Simulation summary

Sn3S2Se4 (P3m1) (+0.75% [1-100] uniaxial strain) was studied in LAK, where its calculated smallest direct gap equals 1.552 eV. Within HSE06@PBE, YTaO4 (P-4m2) (at 7.5 GPa) is found to have a calculated smallest direct gap of 4.863 eV. In experiments on YTaO4 (C2/c) at ambient pressure, the band gap is 5.0 eV (transmittance). Within DFT-PBEsol, the magnesium hafnium oxide Mg3Hf2O7 (Cmc21) (biaxial ε∥ = +3%, (001) plane) is found to have a calculated smallest direct gap of 3.814 eV. SiGe7 (P-43m) (-1% biaxial strain in the (110) plane) was studied in GW (G0W0@PBE), where its calculated smallest direct gap equals 0.777 eV.